DFT results

At the r2SCAN+rVV10 level, monoclinic RaSeS (C2/m) shows a V/N of 31.6 Å³/atom. At the DFT (PBE) level, the H-Si-O-Si(O)(O)-OH dimer structure at an applied strain of +2% shows a strain and steric energy penalty of 0.00 eV per dimer and an ionization energy of 4.74 eV. At the r2SCAN meta-GGA level, NpSbO (P4/nmm) shows a V/N of 21.8 Å³/atom. According to r2SCAN+rVV10, trigonal KRaBaPt (P3m1) has a V/N of 52.8 Å³/atom. At the r2SCAN meta-GGA level, hexagonal SmPtP(0001) surface (P-6m2) shows a γ_surf of 1.64 J m-2. According to r2SCAN+D4, tetragonal CuXeI (P4/nmm) has a V/N of 37.0 Å³/atom. According to r2SCAN meta-GGA, the V_Ag^{×} defect in monoclinic AgAuS2 (P21/c) (Ag-rich) has a formation energy of 0.85 eV. According to r2SCAN meta-GGA, SrRh2Ge2 (I4/mmm) has a density of 7.64 g/cm^3, an energy above the lowest-energy combination of other phases of -110 meV/atom, an E_coh per atom of 4.94 eV/atom and a density of states at the Fermi level of 0.27 per eV per atom. At the DD-r2SCANH with spin-orbit coupling level, hexagonal CsScO2 (P63/mmc) shows a calculated bandgap of 4.79 eV. At the r2SCAN+rVV10 level, rhombohedral CsMgF3 (R-3m) shows a magnetization M of 0.00 Bohr magnetons per atom. At the HSE06, with the vacuum from r2SCAN+rVV10 level, CsNiCl3-type CsCdBr3(10-10) surface shows a HSE06 depth of the valence band maximum below the vacuum level of 6.44 eV and an E_vac − E_CBM (HSE06, most stable face) of 2.28 eV. At the r2SCAN meta-GGA level, cubic ordered Cs0.5Li0.5H (Fd-3m) shows a ΔEf of -0.33 eV/atom. At the r2SCAN+rVV10 level, hexagonal ScPo (P63/mmc) shows a V/N of 27.8 Å³/atom. Experiment gives ScPo (P63/mmc) a volume of 26.50 Å³/atom (diffraction). According to DFT (PBEsol), Tl knocked out of GaSb at −1% strain has a formation energy of the Frenkel defect of 2.87 eV. At the DFT (PBEsol) level, trigonal LiAl3Ti2O9 (P-3) shows a calculated minimum direct band gap of 3.45 eV. According to VASP (PBEsol, Makov-Payne), four-coordinate vacancy with Ta and Mg neighbors in Y2O3 (Δμ(O) = −4 eV) has a thermal ionisation energy of the first trapped electron of 1.96 eV, an E_relax for the first trapped electron of 1.05 eV, a U parameter of the defect centre of 0.495 eV and an Eb of 0.750 eV.